Simulation summary

| Crystal | Space group | Case | Functional | Volume [Å³/atom] | experiment |
|---|---|---|---|---|---|
| Sc$_{10}$Zr$_{5}$Ru$_{10}$Ag$_{9}$Ga | I4 | - | PBEsol | 17 | - |
| K4IrGaSn9 | I4mm | - | r2SCAN+rVV10 | 35 | - |
| SrMnSiO$_{5}$ | C2/c | - | r2SCAN | 11 | - |
| VP$_{2}$O$_{7}$ | I2$_{1}$2$_{1}$2$_{1}$ | - | r2SCAN | 13 | VP2O7 (P21): volume = 12.38 Å³/atom (diffraction) |
| Bi$_{2}$Sn$_{2}$O$_{7}$ | P2$_{1}$2$_{1}$2$_{1}$ | - | r2SCAN | 14 | - |
| Be$_{2}$InAsTe$_{2}$ | Cmc2$_{1}$ | - | r2SCAN+rVV10 | 24 | - |
| BeAlSiAs$_{3}$ | C2 | - | r2SCAN | 20 | - |
| YScCu$_{2}$ | Fm-3m | - | r2SCAN | 19 | - |
| V2O | P21/c | - | r2SCAN | 11 | - |
| CaBi$_{2}$O$_{4}$ | C2/c | - | r2SCAN | 18 | - |
| L11 PtCu | R-3m | - | r2SCAN | 14 | - |
| Ca$_{4}$PdO$_{6}$ | R-3c | - | r2SCAN | 13 | - |
| Sr2Gd5As5O2 | I4/mmm | - | r2SCAN | 24 | - |
| pyrochlore Lu$_{2}$Sn$_{2}$O$_{7}$ | - | - | HSE06 | 12 | - |
| CeSi$_{2}$ | I4$_{1}$/amd | no spin | r2SCAN | 20 | - |
| GaMoO3 | R-3 | - | r2SCAN+U | 11 | - |
| Rb3SrIO6 | R-3c | - | r2SCAN | 19 | - |
| LaBO3 | P21/m | - | r2SCAN | 13 | LaBO3 (Pnma): volume = 12.39 Å³/atom (296 K, diffraction) |
| ZnGaZrN$_{3}$ | P6$_{3}$mc | - | HSE06 | 12 | - |
| KNb$_{8}$O$_{14}$ | C2/m | - | r2SCAN | 12 | - |
| V$_{2}$SiTe$_{4}$ | P-1 | - | r2SCAN+rVV10 | 24 | - |
| Zr$_{4}$CuAl$_{7}$ | P2/m | - | r2SCAN | 17 | - |
| Li$_{2}$HgCl$_{4}$ | Cmmm | - | r2SCAN+rVV10 | 21 | - |
| NaTl$_{9}$Te$_{6}$ | I4/m | - | r2SCAN | 32 | - |
| Sc$_{6}$B$_{8}$NF | R3m | - | r2SCAN | 11 | - |
| brizziite (NaSbO$_{3}$) | - | - | r2SCAN+rVV10 | 13 | volume = 12.92 Å³/atom (diffraction) |
| LiBi$_{2}$Te$_{4}$ | R-3m | - | r2SCAN+rVV10 | 31 | - |
| Sn$_{2}$(BF$_{4}$)F$_{3}$ | Pnma | - | r2SCAN | 16 | Sn2(BF4)F3 (P21/c): volume = 16.80 Å³/atom (diffraction) |
| Sr$_{2}$ZrTiN$_{4}$ | P4mm | - | r2SCAN | 16 | - |
| Ti$_{2}$GaAl$_{4}$Si | Cmmm | - | PBEsol | 15 | - |
| Ta$_{2}$WSeS$_{5}$ | Cm | - | r2SCAN+D4 | 20 | - |
| MnGaO$_{3}$ | Ibca | - | r2SCAN | 10 | - |